First-principles data

At the DFT (r2SCAN) level, a (201) slab of tetragonal ordered Zr0.5Ti0.5Zn [P4/mmm] shows a specific surface energy of 2.09 J m-2.

At the r2SCAN+rVV10 level, MnP-type FeAs [Pnma] shows an average volume per atom of 13.7 A^3/atom. When it is measured, the volume is 13.81 Å³/atom (diffraction).

At the r2SCAN+rVV10 level, tetragonal O2 Si1 [I-42d] shows a shear modulus of 31 GPa and an elastic modulus of 68 GPa. In experiments on O2 Si1 (amorphous, fused silica), the Young's modulus is 72 GPa (298 K). In experiments on O2 Si1 (amorphous, vitreous), the shear modulus is 31 GPa (298 K).

According to r2SCAN+rVV10, interstitial O in Ga2SiTe [I-42d] (remark: with the framework broken) has a binding energy for single-O insertion of 2.57 eV.

At the DFT (r2SCAN) level, a (110) slab of orthorhombic Ba1 Ni1 O2 [Cmcm] (no spin) shows a specific surface energy of 0.75 J m-2.

According to r2SCAN with spin-orbit coupling, orthorhombic S2 Se2 Ta1 Tl3 [Fmm2] has a CB-edge spin splitting Δ_c from r2SCAN of 65 meV, a CBM k-linear spin-splitting strength (r2SCAN+SOC) of 0.49 eV Å, a relative weight of the Rashba component in the r2SCAN conduction-band-edge spin texture of 96 %, a single-axis share of the spin texture at the conduction band minimum in r²SCAN of 68 %, a r2SCAN overall share of conduction-band-edge spins along a single axis of 68 % and a valley splitting Δ_v of the valence band edge at the r²SCAN level of 0.000 meV.

According to hybrid DFT (HSE06), cubic ordered Mg0.75Cd0.25S [P-43m] has a calculated electronic band gap of 3.77 eV.

At the r2SCAN, harmonic level, Sr8HfTi7O24 [I4mm] shows a minimum optical phonon frequency at q = 0 (r2SCAN, imaginary given as negative) of -101 cm⁻¹, a highest zone-centre mode frequency from r²SCAN, neglecting LO–TO splitting of 885 cm⁻¹, a r2SCAN frequency of the softest cell-doubling mode (imaginary shown as negative) of -98 cm⁻¹, a largest-magnitude imaginary frequency in the r2SCAN phonon spectrum (shown as negative, 0 if none) of -101 cm⁻¹ and an ω_max (r2SCAN) of 887 cm⁻¹.

At the DFT (r2SCAN) level, hexagonal C1 Ge1 Ta2 [P6_3/mmc] shows an average volume per atom of 14.1 A^3/atom.

At the r2SCAN+rVV10 level, rhombohedral As3 Te4 [R-3m] shows an average volume per atom of 26.8 A^3/atom.

According to hybrid DFT (HSE06), trigonal As2 Bi4 Se3 [P-3m1] has a calculated min. direct gap of 0.61 eV.

At the an estimate of Ce³⁺'s light (r2SCAN+U ΔSCF and a learned potential's force constants) level, orthorhombic Al1 Ba1 La1 O4 [P2_12_12_1] shows a Ce(III) luminescence Stokes shift (est.) of 0.33 eV and a predicted full width at half maximum of each of the two Ce³⁺ emission sub-bands at room temperature of 233 meV.

At the DFT (r2SCAN) level, monoclinic Cd1 Mg2 O6 W1 [P2_1] shows an incompressibility of 158 GPa.

At the r2SCAN+rVV10 level, He at an interstitial site in luzonite-type In0.75Ga0.25As [P-43m] shows a binding energy for single-He insertion of -0.56 eV, a partial atomic volume of a single added He atom of 3.3 Å3 and a He-induced change in net cell magnetic moment (one atom added) of 0.00 μB.

According to DFT (r2SCAN), trigonal Al1 Ge1 P1 [P3m1] has an average volume per atom of 21.4 A^3/atom.

According to r2SCAN+U, a (31-1) slab of monoclinic Cu2 Ge3 O8 [C2/m] has a specific surface energy of 0.81 J m-2.

According to DFT (r2SCAN), H at an interstitial site in orthorhombic Ga2 Mg1 Ru1 [Cmcm] has a binding energy for single-H insertion of 0.12 eV, a partial atomic volume of a single added H atom of 2.4 Å3 and a H-induced change in net cell magnetic moment (one atom added) of 0.00 μB.

At the DFT (r2SCAN) level, N at an interstitial site in monoclinic O4 Ru1 Zn1 [P2/c] shows a partial atomic volume of a single added N atom of 16.6 Å3 and a N-induced change in net cell magnetic moment (one atom added) of 1 μB.

According to r2SCAN+rVV10, orthorhombic Bi5 Hg1 Na6 [Cmmm] has an enthalpy of formation of -0.36 eV/atom.

According to DFT (r2SCAN), Ag [Fm-3m] has an average volume per atom of 17.3 A^3/atom. Measurements on it find a volume of 17.05 Å³/atom (293 K, diffraction).

According to DFT (r2SCAN), CaAgF4 [I4/mcm] has a shear modulus of 35 GPa and an elastic modulus of 92 GPa.

According to DFT (r2SCAN), orthorhombic Au1 In1 Sr1 [Pnma] has an incompressibility of 55 GPa.

According to r2SCAN+rVV10, cubic Ca4 Cd3 Pb1 [Im-3m] has a calculated electronic band gap of 0.00 eV.

According to G0W0@r2SCAN (with r2SCAN's spin-orbit coupling added), wurtzite InAs has a calculated minimum direct band gap (G0W0+SOC) of 0.52 eV and a calculated G₀W₀+SOC gap difference E_g(direct) − E_g(fundamental) of 0.00 eV.

At the r2SCAN+U level, monoclinic Hf1 Mo1 O4 [C2/m] shows a magnetic moment per atom of 0.00 μ_B/atom.

According to DFT (r2SCAN), a (0001) slab of trigonal Hf4 In2 N3 [P-3m1] has a work function Φ of 4.03 eV.

At the DFT (r2SCAN) level, the (10-1) surface of SrBi4O8 [P-1] shows a specific surface energy of 0.10 J m-2.

According to DFT (r2SCAN), Ho4Sb3 [I-43d] has a {100} Wulff area fraction of 1.6 %.

According to r2SCAN+U+rVV10, without spin-orbit coupling, at 300 K, BiGaO3 [Pnma] has an electron effective mass for density of states calculations of 1.62 mₑ and a valence-band DOS effective mass of 3.45 mₑ.

At the hybrid DFT (HSE06) level, chalcopyrite-type ZnGeP2 shows an enthalpy of formation of -0.28 eV/atom. As measured, it has a formation enthalpy of -96.7 kJ/mol.

At the HSE06+D3 level, rhombohedral Bi2 S2 Te1 [R3m] shows an enthalpy of formation of -0.35 eV/atom.

According to DFT (r2SCAN), the (110) surface of ScIr32In15B32 [C2/m] has a specific surface energy of 1.33 J m-2.